DFT results

| Compound | Symmetry | System | Method | Remark | Result | experiment |
|---|---|---|---|---|---|---|
| Cu2GaSbSe4 | I-42m, #121 | - | mBEEF | - | calculated smallest direct gap 0.715 eV | - |
| B2AsSb | R3m | - | HSE06 | - | calculated smallest direct gap 1.893 eV | - |
| ScGaAl2N4 | Pmm2, #25 | (001) in-plane biaxial strain of +2%, no out-of-plane cell relaxation | HSE06 | - | calculated smallest direct gap 3.827 eV | - |
| ordered In0.5Al0.5N | R3m, #160 | -0.8% (10-10) biaxial strain | evGW0@r²SCAN | - | calculated smallest direct gap 1.979 eV | In0.5Al0.5N (alloy, wurtzite, P63mc): optical gap = 2.56 eV (film, sputtered on sapphire, degenerate n-type 10^20-10^21 cm-3, Burstein-Moss shifted) |
| RaSrSTe | R3m, #160 | uniaxial [0001] strain of +1% | r²SCAN+rVV10 | - | calculated smallest direct gap 2.432 eV | - |
| Rb3SO4F | P-43m, #215 | - | DSH | - | calculated smallest direct gap 9.518 eV | - |
| ZrSe2Br2 | C2/m, #12 | (001) in-plane biaxial strain of -3.6%, no out-of-plane cell relaxation | HSE06+D3 | - | calculated smallest direct gap 2.083 eV; energy relative to the unstrained cell 22.16 meV/atom; mean in-plane stress, positive in tension -3.684 GPa | - |
| MgAgP | P4/nmm, #129 | - | revPBE0 | - | calculated smallest direct gap 0.874 eV | - |
| AgNa2BiBr6 | R3, #146 | - | r²SCAN+D3(BJ)-ATM | - | calculated smallest direct gap 3.171 eV | - |
| Ca2AuAs | Fm-3m, #225 | - | HSE06 | - | calculated smallest direct gap 0.331 eV | - |
| SrZrO2Se | P4mm | - | HSE06 | - | calculated smallest direct gap 3.965 eV | - |
| ordered Hf0.5Zr0.5O2 | Cmmm, #65 | P = 9 GPa | revM06 | - | calculated smallest direct gap 7.553 eV | - |
| Pb2CdSn2S5 | R-3m | - | HSE06 | - | calculated smallest direct gap 0.672 eV | - |
| In2Ga2AlSb5 | Imm2 | - | HISS | - | calculated smallest direct gap 0.988 eV | - |
| Lu2O2S | P-3m1, #164 | - | LDA | - | calculated smallest direct gap 2.917 eV | band gap = 4.48 eV (powder, diffuse reflectance) |
| wolframite-type ScNbO4 | - | +3% (001) biaxial strain | r²SCAN0 | - | calculated smallest direct gap 6.229 eV | ScNbO4 (P2/c): optical gap = 4.8 eV (from a fit with excitons, not a Tauc plot, at room temperature, by diffuse reflectance, on a powder) |
| GaTaSe4 | P2/c, #13 | using the InTaSe4 cell parameters | LDA | doubtful: the gap is so narrow that the bands may be crossed or inverted | calculated smallest direct gap 0.408 eV | - |
| SrSbAsO6 | P312, #149 | - | LDA | - | calculated smallest direct gap 3.305 eV | - |
| SrSb2SnO6 | R3, #146 | uniaxial [0001] strain of +3% | HSE12 | - | calculated smallest direct gap 4.700 eV | - |
| CdZnSnSe4 | I-4, #82 | - | HSE06 | - | calculated smallest direct gap 1.820 eV | - |
| Na2InGaH4 | Amm2, #38 | uniaxial [001] strain of +1.6% | HSE06 | - | calculated smallest direct gap 1.488 eV; energy relative to the unstrained cell 0.483 meV/atom; uniaxial stress, positive in tension 0.581 GPa | - |
| Ag2HgBr2I2 | P1, #1 | (010) in-plane biaxial strain of +1.5%, no out-of-plane cell relaxation | mTASK | - | calculated smallest direct gap 2.312 eV | - |
| SrPb2Se3 | P-3m1, #164 | - | SCAN+rVV10 | - | calculated smallest direct gap 1.223 eV | - |
| cubic Ca2Sn | Fm-3m, #225 | uniaxial [001] strain of +1% | r²SCAN+D3(BJ) | - | calculated smallest direct gap 0.953 eV | unstrained Ca2Sn (Pnma): band gap = 0.9 eV (298 K, from conductivity slope or optical absorption edge, not stated which) |
| Au2ZnSiS2Te2 | C2, #5 | - | r²SCAN+SOC | - | calculated smallest direct gap 1.393 eV | - |
| ordered Mg0.75Zn0.25O | P-6m2, #187 | P = 3 GPa | HSE06 | - | calculated smallest direct gap 4.631 eV | - |
| Ba3Sc2Cu2O5S2 | I4/mmm, #139 | uniaxial [001] strain of -0.75% | HSE06 | - | calculated smallest direct gap 2.985 eV | unstrained Ba3Sc2Cu2O5S2 (I4/mmm): band gap = 3.27 eV (powder, diffuse reflectance) |
| SiCl3Br | Pmn2_1, #31 | - | r²SCAN+SOC | - | calculated smallest direct gap 5.602 eV | - |
| InB3P3Sb | R3m | - | HISS | doubtful | calculated smallest direct gap 1.255 eV | - |
| MgCdO2 | R3m | - | HSE06 | - | calculated smallest direct gap 2.001 eV | - |
| berndtite (SnS2) | P-3m1, #164 | - | HSE06+D3(BJ) | - | calculated smallest direct gap 2.787 eV | smallest direct gap = 2.88 eV (CdI2 type, single crystal, forbidden direct transitions, optical absorption) |
| Al5C3N | P6_3mc, #186 | -1% (0001) biaxial strain | r²SCAN | - | calculated smallest direct gap 1.942 eV | - |